Simulation summary

With r2SCAN meta-GGA, we obtain for tetragonal HgInGa4S8 (P-42m, #111) (on the lattice of HgInGa4Se8) a density of electronic states g(E) within roughly 0.4 eV on either side of the Fermi level of 0.241 states/eV per atom.
With mBEEF, we obtain for tetragonal MnN (I4/mmm, #139) (+2% biaxial strain in the (100) plane) a density of electronic states g(E) within roughly 0.4 eV on either side of the Fermi level of 0.300 states/eV per atom and a maximum spin magnetic moment on a single atom of 3.526 μ_B. Experiment gives unstrained MnN (theta-MnN, tetragonally distorted NaCl type, I4/mmm) an ordered moment of 3.3 μB (for Mn, 300 K, neutron powder diffraction).
With DFT-LDA, we obtain for trigonal HfNbCS (P3m1, #156) a density of electronic states g(E) within roughly 0.4 eV on either side of the Fermi level of 0.344 states/eV per atom.
Calculations on Sc3Ag3MnSe8 (R-3m) with HSE06 hybrid DFT yield a density of electronic states g(E) within roughly 0.4 eV on either side of the Fermi level of 0.119 states/eV per atom, an electron spin polarization in an energy window around EF of 43.65 % and a maximum spin magnetic moment on a single atom of 3.890 μ_B.
Calculations on orthorhombic Ta3AgAu (Fmm2, #42) (Fmm2 order) with HSE06 hybrid DFT yield a density of electronic states g(E) within roughly 0.4 eV on either side of the Fermi level of 0.462 states/eV per atom.
Calculations on orthorhombic InSnBi (Pnma, #62) (+0.5% biaxial strain in the (010) plane) with r2SCAN meta-GGA yield a density of electronic states g(E) within roughly 0.4 eV on either side of the Fermi level of 0.516 states/eV per atom.
With r2SCAN meta-GGA, we obtain for triclinic Co2NiIr2Al5 (P-1, #2) (P-1 order) (remark: doubtful: a missing or small moment may come from starting with too little spin, or none) a density of electronic states g(E) within roughly 0.4 eV on either side of the Fermi level of 0.398 states/eV per atom.
Calculations on SrMoO3 (Imma) (-1.6% biaxial strain in the (001) plane) with r2SCAN meta-GGA yield a density of electronic states g(E) within roughly 0.4 eV on either side of the Fermi level of 0.378 states/eV per atom, an elastic strain energy of 5.970 meV/atom and an average in-plane stress (tensile positive) of -4.862 GPa.
Calculations on monoclinic Ni2GaSnAl (P2/m, #10) with DFT (PBEsol) yield a density of electronic states g(E) within roughly 0.4 eV on either side of the Fermi level of 0.255 states/eV per atom.
With DFT (PBEsol), we obtain for Ta2MnCuPt12 (I4/mmm) (+0.5% biaxial strain in the (001) plane) a density of electronic states g(E) within roughly 0.4 eV on either side of the Fermi level of 0.621 states/eV per atom, an electron spin polarization in an energy window around EF of 11.13 %, a maximum spin magnetic moment on a single atom of 3.861 μ_B, an elastic strain energy of 0.759 meV/atom and an average in-plane stress (tensile positive) of 1.555 GPa.
Calculations on orthorhombic PbNb6S16 (Amm2, #38) (at 4 GPa) with SCAN+rVV10 yield a density of electronic states g(E) within roughly 0.4 eV on either side of the Fermi level of 0.243 states/eV per atom.
Calculations on orthorhombic HfRuGe (Pnma, #62) (-1% biaxial strain in the (100) plane) with optB88-vdW yield a density of electronic states g(E) within roughly 0.4 eV on either side of the Fermi level of 0.454 states/eV per atom.